## TaNbRu2Co2 [#44], ε_[010] = -1%, uniaxial
MACE-MPA-0 (machine-learned potential) results
V/N: 14 Å3/atom

## alpha-PbF2 [Pnma], +1.2% biaxial strain in the (001) plane
vdW-DF-cx results
V/N: 16 Å3/atom
measured: unstrained PbF2 (Pnma): volume 15.91 Å³/atom (diffraction)

## PbSr3F8 [#12]
PBE+D3 results
V/N: 17 Å3/atom

## CaMn3Co4O12 [#204]
PBE+U results
V/N: 10 Å3/atom

## LaSbN2I2 [#25], at a pressure of 2 GPa
vdW-DF results
V/N: 29 Å3/atom

## In4Te2SeS [#156]
LDA results
V/N: 30 Å3/atom

## InGa2P3 [Imm2], at 8 GPa
PET-OMAD-S (machine-learned potential) results
V/N: 20 Å3/atom

## TiOsP [#189]
MACE-MPA-0 (machine-learned potential) results
V/N: 14 Å3/atom

## Ti3CN2 [#164]
GFN1-xTB (tight binding) results
V/N: 9 Å3/atom

## YSc3O6 [#146], ε_[0001] = +0.8%, uniaxial
PBEsol results
V/N: 13 Å3/atom

## Sn2Si3C2Ge3 [#44]
PBE results
V/N: 19 Å3/atom

## Pb2SiGe3 [#156], biaxially strained by +1% in the (0001) plane
PBE results
V/N: 30 Å3/atom

## Mn2S3 [#167]
PET-OMat-S (machine-learned potential) results
remark: not the ground state
V/N: 15 Å3/atom

## hcp Ru, biaxially strained by +2% in the (0001) plane
PBE results
V/N: 14 Å3/atom
measured: unstrained Ru (P63/mmc): volume 13.57 Å³/atom (diffraction)

## Bi3SbSeTe5 [Cm], +1% biaxial strain in the (100) plane
GFN1-xTB (tight binding) results
V/N: 30 Å3/atom

## HgZn3S3Se [#156]
Stillinger-Weber (force field) results
V/N: 22 Å3/atom

## InScO3 [P3m1]
MACE-MPA-0 (machine-learned potential) results
V/N: 12 Å3/atom

## Na2ZnSiO4 [Pc], -1.2% biaxial strain in the (001) plane
r²SCAN results
V/N: 12 Å3/atom
measured: unstrained Na2ZnSiO4 (Pc): volume 12.51 Å³/atom (diffraction)

## InPS2 [P-6m2]
rVV10 results
V/N: 22 Å3/atom

## SiGe [#9], biaxially strained by -1% in the (010) plane
CHGNet 0.3.0 (machine-learned potential) results
V/N: 22 Å3/atom

## NaBiO2 [#99]
LDA results
remark: doubtful: it relaxed to a cell whose proportions differ from the given one's by over 8%
V/N: 15 Å3/atom
measured: NaBiO2 (C2/c): volume 15.60 Å³/atom (diffraction)

## Sn5SSe4 [Immm]
PET-MAD-S 1.6 (machine-learned potential) results
V/N: 27 Å3/atom

## In2GaAlO6 [#187], ε_[0001] = +0.75%, uniaxial
PBEsol results
V/N: 11 Å3/atom

## B2 HfCo [#221]
PBE results
remark: not the ground state
V/N: 16 Å3/atom
measured: volume 15.84 Å³/atom (diffraction)